DFT results

compound; space group; system; functional; remark; result; observed
B₄BaHf₂O₁₂Pb; R-3; temperature: 300; Boltzmann equation in r2SCAN; -; "average lattice thermal conductivity at 300 K from the Boltzmann transport equation with r2SCAN 1.81 W/m·K; minimum principal component of κ_ph(300 K) from the BTE at the r²SCAN level 1.27 W/m·K; lattice thermal conductivity anisotropy ratio κ_max/κ_min at 300 K (BTE, r2SCAN) 1.65; r2SCAN average phonon linewidth-to-frequency ratio at 300 K 3.5 %; Wigner coherence term as a fraction of the total lattice thermal conductivity at 300 K (r2SCAN, Boltzmann transport) 24.55 %"; -
As₂PtSr₂; Cmc2₁; temperature: 300; Boltzmann equation in r2SCAN+rVV10; -; "average lattice thermal conductivity at 300 K from the Boltzmann transport equation with r2SCAN 3.00 W/m·K; minimum principal component of κ_ph(300 K) from the BTE at the r²SCAN level 1.78 W/m·K; lattice thermal conductivity anisotropy ratio κ_max/κ_min at 300 K (BTE, r2SCAN) 2.78; ⟨Γ/ω⟩ (phonon BTE, r2SCAN, 300 K) 1.48 %; Wigner coherence term as a fraction of the total lattice thermal conductivity at 300 K (r2SCAN, Boltzmann transport) 3.46 %"; -
Ni₂O₇Y₂; Fd-3m; temperature: 300, grain: 50; Boltzmann equation in r2SCAN; -; "average lattice thermal conductivity at 300 K from the Boltzmann transport equation with r2SCAN 9.97 W/m·K; minimum principal component of κ_ph(300 K) from the BTE at the r²SCAN level 9.97 W/m·K; lattice thermal conductivity anisotropy ratio κ_max/κ_min at 300 K (BTE, r2SCAN) 1.00; ⟨Γ/ω⟩ (phonon BTE, r2SCAN, 300 K) 1.55 %; Wigner coherence term as a fraction of the total lattice thermal conductivity at 300 K (r2SCAN, Boltzmann transport) 6.17 %; r2SCAN orientationally averaged lattice thermal conductivity κ_lat for 50 nm grains at 300 K 4.8 W/m·K"; -
Mg3H4O; R-3m; temperature: 300; Boltzmann equation in r2SCAN+rVV10; -; "average lattice thermal conductivity at 300 K from the Boltzmann transport equation with r2SCAN 18.20 W/m·K; mean relative phonon linewidth at 300 K (dispersion-corrected r2SCAN) 1.4 %; Wigner coherence term as a fraction of the total lattice thermal conductivity at 300 K (r2SCAN, Boltzmann transport) 1.00 %"; -
Ag₂LiO₄Sb; P2/m; temperature: 300, grain: 50; Boltzmann equation in r2SCAN; -; "average lattice thermal conductivity at 300 K from the Boltzmann transport equation with r2SCAN 7.24 W/m·K; minimum principal component of κ_ph(300 K) from the BTE at the r²SCAN level 3.09 W/m·K; lattice thermal conductivity anisotropy ratio κ_max/κ_min at 300 K (BTE, r2SCAN) 3.91; ⟨Γ/ω⟩ (phonon BTE, r2SCAN, 300 K) 3.54 %; Wigner coherence term as a fraction of the total lattice thermal conductivity at 300 K (r2SCAN, Boltzmann transport) 3.29 %; r2SCAN orientationally averaged lattice thermal conductivity κ_lat for 50 nm grains at 300 K 4.1 W/m·K"; -
CsInTe₃Zn; C2/c; temperature: 300; Boltzmann equation in r2SCAN; -; "average lattice thermal conductivity at 300 K from the Boltzmann transport equation with r2SCAN 0.34 W/m·K; minimum principal component of κ_ph(300 K) from the BTE at the r²SCAN level 0.20 W/m·K; lattice thermal conductivity anisotropy ratio κ_max/κ_min at 300 K (BTE, r2SCAN) 2.02; r2SCAN average phonon linewidth-to-frequency ratio at 300 K 8.0 %; proportion of the phonon thermal conductivity due to interband tunnelling at 300 K in r2SCAN 43 %"; -
germanium dioxide; I4₁/amd; temperature: 300, grain: 20; Boltzmann equation in r2SCAN; -; "average lattice thermal conductivity at 300 K from the Boltzmann transport equation with r2SCAN 36.60 W/m·K; minimum principal component of κ_ph(300 K) from the BTE at the r²SCAN level 33.11 W/m·K; lattice thermal conductivity anisotropy ratio κ_max/κ_min at 300 K (BTE, r2SCAN) 1.16; ⟨Γ/ω⟩ (phonon BTE, r2SCAN, 300 K) 1.17 %; Wigner coherence term as a fraction of the total lattice thermal conductivity at 300 K (r2SCAN, Boltzmann transport) 0.90 %; r2SCAN orientationally averaged lattice thermal conductivity κ_lat for 20 nm grains at 300 K 10.3 W/m·K"; GeO2 (P42/mnm): thermal conductivity = 52.9 W/(m K) (film, 1100 nm, along c, 300 K, time-domain thermoreflectance)
O₉Ta₂Ti₂; C2/m; temperature: 300; Boltzmann equation in r2SCAN; -; "average lattice thermal conductivity at 300 K from the Boltzmann transport equation with r2SCAN 6.66 W/m·K; smallest principal value of the lattice thermal conductivity tensor at 300 K calculated with the r²SCAN functional 3.71 W/m·K; κ_L,max/κ_L,min (r2SCAN, 300 K) 2.9; r2SCAN average phonon linewidth-to-frequency ratio at 300 K 3.0 %; Wigner coherence term as a fraction of the total lattice thermal conductivity at 300 K (r2SCAN, Boltzmann transport) 7.67 %"; -
Ge₂O₆Pt; P4₂/mnm; temperature: 300; Boltzmann equation in r2SCAN; -; "average lattice thermal conductivity at 300 K from the Boltzmann transport equation with r2SCAN 35.88 W/m·K; minimum principal component of κ_ph(300 K) from the BTE at the r²SCAN level 31.73 W/m·K; lattice thermal conductivity anisotropy ratio κ_max/κ_min at 300 K (BTE, r2SCAN) 1.39; ⟨Γ/ω⟩ (phonon BTE, r2SCAN, 300 K) 0.69 %; Wigner coherence term as a fraction of the total lattice thermal conductivity at 300 K (r2SCAN, Boltzmann transport) 1.20 %"; -
Be₆O₈Si; P-42m; temperature: 300; Boltzmann equation in r2SCAN; -; "average lattice thermal conductivity at 300 K from the Boltzmann transport equation with r2SCAN 103.06 W/m·K; minimum principal component of κ_ph(300 K) from the BTE at the r²SCAN level 100.74 W/m·K; lattice thermal conductivity anisotropy ratio κ_max/κ_min at 300 K (BTE, r2SCAN) 1.07; ⟨Γ/ω⟩ (phonon BTE, r2SCAN, 300 K) 0.25 %; Wigner coherence term as a fraction of the total lattice thermal conductivity at 300 K (r2SCAN, Boltzmann transport) 0.46 %"; -
As₅B₃Mo; P3m1; temperature: 300; Boltzmann equation in r2SCAN; -; "average lattice thermal conductivity at 300 K from the Boltzmann transport equation with r2SCAN 90.81 W/m·K; smallest principal value of the lattice thermal conductivity tensor at 300 K calculated with the r²SCAN functional 41.35 W/m·K; κ_L,max/κ_L,min (r2SCAN, 300 K) 2.8; r2SCAN average phonon linewidth-to-frequency ratio at 300 K 0.1 %; Wigner coherence term as a fraction of the total lattice thermal conductivity at 300 K (r2SCAN, Boltzmann transport) 0.00 %"; -
chalcopyrite MgSb₂Sn; -; temperature: 300; Boltzmann equation in r2SCAN+rVV10; -; "average lattice thermal conductivity at 300 K from the Boltzmann transport equation with r2SCAN 7.95 W/m·K; minimum principal component of κ_ph(300 K) from the BTE at the r²SCAN level 7.90 W/m·K; lattice thermal conductivity anisotropy ratio κ_max/κ_min at 300 K (BTE, r2SCAN) 1.02; ⟨Γ/ω⟩ (phonon BTE, r2SCAN, 300 K) 0.93 %; Wigner coherence term as a fraction of the total lattice thermal conductivity at 300 K (r2SCAN, Boltzmann transport) 0.96 %"; -
F₄KMo; P2₁/c; temperature: 300; Boltzmann equation in r2SCAN; without scattering by spins; "average lattice thermal conductivity at 300 K from the Boltzmann transport equation with r2SCAN 0.85 W/m·K; minimum principal component of κ_ph(300 K) from the BTE at the r²SCAN level 0.70 W/m·K; lattice thermal conductivity anisotropy ratio κ_max/κ_min at 300 K (BTE, r2SCAN) 1.39"; -
ZrSnO4; Cmmm; temperature: 300; Boltzmann equation in r2SCAN; -; "average lattice thermal conductivity at 300 K from the Boltzmann transport equation with r2SCAN 29.47 W/m·K; smallest principal value of the lattice thermal conductivity tensor at 300 K calculated with the r²SCAN functional 23.7 W/m·K; lattice thermal conductivity anisotropy ratio κ_max/κ_min at 300 K (BTE, r2SCAN) 1.66; ⟨Γ/ω⟩ (phonon BTE, r2SCAN, 300 K) 1.30 %; Wigner coherence term as a fraction of the total lattice thermal conductivity at 300 K (r2SCAN, Boltzmann transport) 1.00 %"; -
GeTe₃Tl₂; P2₁/c; temperature: 300; Boltzmann equation in r2SCAN+rVV10; -; "average lattice thermal conductivity at 300 K from the Boltzmann transport equation with r2SCAN 0.25 W/m·K; minimum principal component of κ_ph(300 K) from the BTE at the r²SCAN level 0.23 W/m·K; lattice thermal conductivity anisotropy ratio κ_max/κ_min at 300 K (BTE, r2SCAN) 1.21; ⟨Γ/ω⟩ (phonon BTE, r2SCAN, 300 K) 6.27 %; Wigner coherence term as a fraction of the total lattice thermal conductivity at 300 K (r2SCAN, Boltzmann transport) 42.57 %"; GeTe3Tl2 (Tl2SnTe3 type, Pnma): thermal conductivity = 0.29 W/(m K) (298 K, lattice part)
As₂Mg; I4₁22; temperature: 300; Boltzmann equation in r2SCAN; -; "average lattice thermal conductivity at 300 K from the Boltzmann transport equation with r2SCAN 7.34 W/m·K; smallest principal value of the lattice thermal conductivity tensor at 300 K calculated with the r²SCAN functional 6.31 W/m·K; κ_L,max/κ_L,min (r2SCAN, 300 K) 1.5; r2SCAN average phonon linewidth-to-frequency ratio at 300 K 0.8 %; Wigner coherence term as a fraction of the total lattice thermal conductivity at 300 K (r2SCAN, Boltzmann transport) 1.18 %"; -
pyrochlore yttrium pyrogermanate; -; temperature: 300; Boltzmann equation in r2SCAN; -; "average lattice thermal conductivity at 300 K from the Boltzmann transport equation with r2SCAN 7.67 W/m·K; smallest principal value of the lattice thermal conductivity tensor at 300 K calculated with the r²SCAN functional 7.70 W/m·K; lattice thermal conductivity anisotropy ratio κ_max/κ_min at 300 K (BTE, r2SCAN) 1.00; ⟨Γ/ω⟩ (phonon BTE, r2SCAN, 300 K) 2.30 %; Wigner coherence term as a fraction of the total lattice thermal conductivity at 300 K (r2SCAN, Boltzmann transport) 7.67 %"; -
hafnium silicate; I4₁/amd; temperature: 300; Boltzmann equation in r2SCAN; -; "average lattice thermal conductivity at 300 K from the Boltzmann transport equation with r2SCAN 20.30 W/m·K; minimum principal component of κ_ph(300 K) from the BTE at the r²SCAN level 19.39 W/m·K; lattice thermal conductivity anisotropy ratio κ_max/κ_min at 300 K (BTE, r2SCAN) 1.14; ⟨Γ/ω⟩ (phonon BTE, r2SCAN, 300 K) 1.00 %; Wigner coherence term as a fraction of the total lattice thermal conductivity at 300 K (r2SCAN, Boltzmann transport) 1.60 %"; thermal conductivity = 13.3 W/(m K) (polycrystal, 97.6% dense, 303 K, laser flash and hot disk)
AgCu2TaTe4; P-42m; temperature: 300; Boltzmann equation in r2SCAN; -; "average lattice thermal conductivity at 300 K from the Boltzmann transport equation with r2SCAN 3.40 W/m·K; minimum principal component of κ_ph(300 K) from the BTE at the r²SCAN level 2.48 W/m·K; lattice thermal conductivity anisotropy ratio κ_max/κ_min at 300 K (BTE, r2SCAN) 1.56; ⟨Γ/ω⟩ (phonon BTE, r2SCAN, 300 K) 1.55 %; Wigner coherence term as a fraction of the total lattice thermal conductivity at 300 K (r2SCAN, Boltzmann transport) 1.28 %"; -
LaBi3Ge3Se3S9; R3c; temperature: 300; Boltzmann equation in r2SCAN; -; "average lattice thermal conductivity at 300 K from the Boltzmann transport equation with r2SCAN 0.44 W/m·K; minimum principal component of κ_ph(300 K) from the BTE at the r²SCAN level 0.42 W/m·K; lattice thermal conductivity anisotropy ratio κ_max/κ_min at 300 K (BTE, r2SCAN) 1.06; r2SCAN average phonon linewidth-to-frequency ratio at 300 K 3.8 %; proportion of the phonon thermal conductivity due to interband tunnelling at 300 K in r2SCAN 40 %"; -
Lu2Sc2C3; I213; temperature: 300; Boltzmann equation in r2SCAN; -; "average lattice thermal conductivity at 300 K from the Boltzmann transport equation with r2SCAN 5.30 W/m·K; minimum principal component of κ_ph(300 K) from the BTE at the r²SCAN level 5.30 W/m·K; lattice thermal conductivity anisotropy ratio κ_max/κ_min at 300 K (BTE, r2SCAN) 1.00; ⟨Γ/ω⟩ (phonon BTE, r2SCAN, 300 K) 1.59 %; Wigner coherence term as a fraction of the total lattice thermal conductivity at 300 K (r2SCAN, Boltzmann transport) 6.59 %"; -
beryllium fluoride; Cmc2₁; temperature: 300; Boltzmann equation in r2SCAN+rVV10; -; "average lattice thermal conductivity at 300 K from the Boltzmann transport equation with r2SCAN 13.20 W/m·K; minimum principal component of κ_ph(300 K) from the BTE at the r²SCAN level 1.68 W/m·K; lattice thermal conductivity anisotropy κ_max/κ_min at 300 K (dispersion-corrected r2SCAN) 16.3; mean relative phonon linewidth at 300 K (dispersion-corrected r2SCAN) 1.6 %; Wigner coherence term as a fraction of the total lattice thermal conductivity at 300 K (r2SCAN, Boltzmann transport) 1.00 %"; -
CuHf₂IrSn₂; I-42d; temperature: 300; Boltzmann equation in r2SCAN; -; "average lattice thermal conductivity at 300 K from the Boltzmann transport equation with r2SCAN 8.97 W/m·K; minimum principal component of κ_ph(300 K) from the BTE at the r²SCAN level 8.76 W/m·K; lattice thermal conductivity anisotropy ratio κ_max/κ_min at 300 K (BTE, r2SCAN) 1.04; ⟨Γ/ω⟩ (phonon BTE, r2SCAN, 300 K) 0.54 %; Wigner coherence term as a fraction of the total lattice thermal conductivity at 300 K (r2SCAN, Boltzmann transport) 1.70 %"; -
3R-MoS2; R3m; temperature: 300; Boltzmann equation in r2SCAN+D4; -; "average lattice thermal conductivity at 300 K from the Boltzmann transport equation with r2SCAN 68.54 W/m·K; lowest directional κ_L at 300 K (r2SCAN+vdW) 2.67 W/m·K; lattice thermal conductivity anisotropy ratio κ_max/κ_min at 300 K (BTE, r2SCAN) 37.96; mean relative phonon linewidth at 300 K (dispersion-corrected r2SCAN) 0.2 %; Wigner coherence term as a fraction of the total lattice thermal conductivity at 300 K (r2SCAN, Boltzmann transport) 0.04 %"; MoS2 (P63/mmc): thermal conductivity = 50 W/(m K) (multilayer, approximate)